Simulation summary

Crystal	Space group	Case	Method	Remark	Result	measured
MoPt2-type Pt2V	-	-2.25% biaxial strain in the (010) plane	DFT (r2SCAN)	-	density of states within about 0.2 eV of the Fermi energy 0.614 states/eV per atom; average band velocity magnitude at E_F 5.295 10⁵ m/s; energy relative to the unstrained structure 16.26 meV atom⁻¹; ⟨σ_∥⟩ (tension positive) -8.352 GPa	-
STeTi	P-3m1, trigonal	-3% biaxial strain in the (0001) plane	r2SCAN+rVV10	-	lattice parameter along the a axis 3.454 Å; length of lattice vector c 12.72 Å; mass density 5.246 g/cm³; average nearest-neighbor distance ⟨d_NN⟩ 2.578 Å; distance from sulfur to the closest atom in its first coordination shell 2.435 Å; maximum distance from S to its first-shell neighbors 2.435 Å	-
CdO2Zn	P4/mmm, tetragonal	-	hybrid DFT (HSE06)	-	calculated E_g 0.91 eV	-
CdS3Se3Zn5	P3m1, trigonal	-	WC	-	calculated E_g 1.07 eV	-
Nb2S5	C2/c, monoclinic	-	MACE-MPA-0 (machine-learned potential)	-	formation energy from the elements -0.68 eV atom⁻¹	-
CH4	I-43m, cubic	at 1 GPa	vdW-DF-C09	without LO-TO splitting	ω_max(Γ) 3035 cm⁻¹	-
GaIn3P2Sb2	Cm, monoclinic	at 3 GPa	hybrid DFT (HSE06)	-	calculated E_g 0.53 eV	-
BaMnO6W	P312, trigonal	+2% uniaxial strain along [11-20], other dimensions held	DFT-PBEsol	-	maximum atom-resolved spin moment 2.539 Bohr magnetons; energy relative to the unstrained structure 3.640 meV atom⁻¹; uniaxial normal stress (compression negative) 4.068 GPa	-
NNiZr3	Cmcm, orthorhombic	-	DFT-PBEsol	-	volume 15.7 A^3/atom	-
rocksalt NY	Fm-3m, cubic	-3% uniaxial strain along [001]	hybrid DFT (HSE06)	-	volume 14.3 A^3/atom	unstrained NY (Fm-3m): volume = 14.50 Å³/atom (diffraction)
H2INaS	Pmma, orthorhombic	-	PET-OMat-S (machine-learned potential)	-	formation energy from the elements -0.65 eV atom⁻¹	-
FeAuF6	R-3	+1.6% biaxial strain in the (10-10) plane	PBEsol+SOC	-	maximum atom-resolved spin moment 3.726 Bohr magnetons; largest magnitude of the atomic orbital moment μ_L 0.347 Bohr magnetons	-